Computed values

orthorhombic Mo₂RhCo [Pmmn]
functional: r2SCAN meta-GGA
spectral reflectance at 589 nm: 63.13 %
n at 589 nm: 4.684
optical extinction coefficient at a wavelength of 589 nm: 4.302
n at 193 nm: 1.016
optical extinction coefficient at a wavelength of 193 nm: 2.764

monoclinic Na₂RhSbSe₄ [P2₁/m], SL with (m, n) = (2, 2)
functional: GGA-PBEsol
K_0: 43 GPa

tetragonal TiRhCu₂Ni₂ [P4̄m2], SL with (m, n) = (2, 2)
functional: r2SCAN+rVV10
remark: doubtful: the average over energy may be far from the value at the Fermi level itself, and can even change the other way
DOS within ~0.4 eV of E_F: 0.825 states/eV per atom

MgCdScN [P2/m], 3 + 3 superlattice
functional: DFT-LDA
remark: doubtful: it includes the strain energy of another functional's geometry
enthalpy of formation: -0.19 eV/atom

tetragonal NiPtZn₆ [P4/nmm], SL with (m, n) = (2, 2)
functional: r2SCAN meta-GGA
crystal density: 10.07 g/cm^3
mean NN distance: 2.611 angstrom
lattice parameter a: 3.692 angstrom
c-axis length: 15.64 angstrom
average distance d_avg from Ni to the 12 nearest atoms: 2.625 angstrom
average distance d_avg from Pt to the 12 nearest atoms: 2.702 angstrom

tetragonal RbBrF [I4/mmm]
functional: r2SCAN meta-GGA
enthalpy of formation: -2.03 eV/atom

orthorhombic HgCu₂SbSe₂S₂ [Fmm2], SL with (m, n) = (1, 1)
functional: MS2
remark: doubtful: the average over energy may be far from the value at the Fermi level itself, and can even change the other way
DOS within ~0.4 eV of E_F: 0.314 states/eV per atom

C54 TiSi2 [Fddd]
functional: r2SCAN meta-GGA
theoretical band gap E_g: 0.00 eV
measured: band gap 0 eV (face-centred orthorhombic, a metal, no gap)

trigonal YCu₃AsP [P3̄m1], SL with (m, n) = (2, 2)
functional: WC
DOS within ~0.4 eV of E_F: 0.119 states/eV per atom

trigonal Zr₂Sn₂S₅Se₂Te [P3m1], SL with (m, n) = (2, 2)
functional: HSE06+D3(BJ)
DOS within ~0.4 eV of E_F: 0.092 states/eV per atom

hexagonal Cu₅Al [P6̄2m]
functional: r2SCAN+rVV10
DOS within ~0.4 eV of E_F: 0.273 states/eV per atom

PdPtNi2Ge2 [P4mm], 1 + 1 superlattice
functional: GGA-PBEsol
DOS within ~0.4 eV of E_F: 0.239 states/eV per atom

orthorhombic CrMnO₄ [Cmcm]
functional: r2SCAN meta-GGA
remark: not the ground state
enthalpy of formation: -1.98 eV/atom

tetragonal La₂Lu₂Ge₂O [I4/mmm]
functional: r2SCAN meta-GGA
theoretical band gap E_g: 0.00 eV

tetragonal Sc₂NiPd [P4/mmm], SL with (m, n) = (1, 1)
functional: GGA-PBEsol
enthalpy of formation: -0.69 eV/atom

monoclinic InGaV₂O₈ [P2], SL with (m, n) = (1, 1)
functional: r2SCAN meta-GGA
crystal density: 5.531 g/cm^3
mean NN distance: 1.826 angstrom
lattice parameter a: 4.591 angstrom
cell length b: 5.575 angstrom
c-axis length: 4.862 angstrom
β angle of the conventional unit cell: 91.24 degrees

Nb6TlIn [P-4m2], 2 + 2 superlattice
functional: SevenNet-0 (machine-learned potential)
G_Hill: 35.31 GPa
VRH Young's modulus: 98.43 GPa
Hill-averaged Poisson ratio: 0.394
longitudinal wave velocity of the polycrystalline aggregate: 4.605 km s⁻¹
transverse wave speed c_T in a polycrystalline solid: 1.927 km s⁻¹
elastic-constant Debye temperature T_D: 242.6 K

trigonal HfTiBr₃Cl₃ [P31m], SL with (m, n) = (1, 1)
functional: rev-vdW-DF2
DOS within ~0.4 eV of E_F: 0.512 states/eV per atom

full-Heusler MnCo₂Ge
functional: GGA-PBEsol
volume per atom: 11.3 A^3/atom

B1 tantalum carbide
functional: HSE06 hybrid DFT
volume per atom: 11.0 A^3/atom
measured: volume 11.04 Å³/atom (diffraction)

cubic VFe₂Si [F4̄3m]
functional: SevenNet-0 (machine-learned potential)
volume per atom: 11.5 A^3/atom
measured: VFe2Si (Fm-3m): volume 11.15 Å³/atom (diffraction)

monoclinic yttrium niobate
functional: HSE06 hybrid DFT
theoretical band gap E_g: 5.28 eV
measured: band gap 4.55 eV (monoclinic fergusonite, powder, UV-vis diffuse reflectance)

Pd6AlIn [Fm-3m], 1 + 1 superlattice
functional: PET-OMat-S (machine-learned potential)
volume per atom: 15.7 A^3/atom

cubic antiperovskite Ca₃GeO [Pm3̄m]
functional: HSE06 hybrid DFT
enthalpy of formation: -1.61 eV/atom

orthorhombic IrGeP [Pmn2₁]
functional: WC
volume per atom: 15.8 A^3/atom

tetragonal Co₂PtAl₃ [P4/mmm]
functional: r2SCAN meta-GGA
crystal density: 8.862 g/cm^3
mean NN distance: 2.490 angstrom
lattice parameter a: 2.802 angstrom
c-axis length: 9.402 angstrom
average distance d_avg from Al to the 13 nearest atoms: 2.642 angstrom

AlInB4 [Pmmm], 1 + 1 superlattice
functional: GGA-PBEsol
volume per atom: 10.0 A^3/atom

tetragonal Ni₃HgGa₂ [P4/mmm]
functional: GGA-PBEsol
volume per atom: 12.9 A^3/atom

orthorhombic MoWCr₁₀ [Pmma], SL with (m, n) = (2, 2)
functional: r2SCAN meta-GGA
crystal density: 9.163 g/cm^3
mean NN distance: 2.442 angstrom
lattice parameter a: 12.22 angstrom
cell length b: 2.894 angstrom
c-axis length: 8.193 angstrom
average distance d_avg from Mo to the 8 nearest atoms: 2.528 angstrom

fluorite-type copper dialuminide
functional: DFT-LDA
theoretical band gap E_g: 0.00 eV
measured: CuAl2 (CuAl2 type, I4/mcm): band gap 0 eV (a metal, no gap)

orthorhombic Ta₅V₅Ru₂ [Pmmm], SL with (m, n) = (1, 1)
functional: GGA-PBEsol
DOS within ~0.4 eV of E_F: 0.934 states/eV per atom
G_Hill: 77.69 GPa
VRH Young's modulus: 208.9 GPa
Hill-averaged Poisson ratio: 0.344
longitudinal wave velocity of the polycrystalline aggregate: 5.097 km s⁻¹
transverse wave speed c_T in a polycrystalline solid: 2.483 km s⁻¹

rhombohedral copper antimony ditelluride [R3̄m]
functional: r2SCAN meta-GGA
enthalpy of formation: 0.12 eV/atom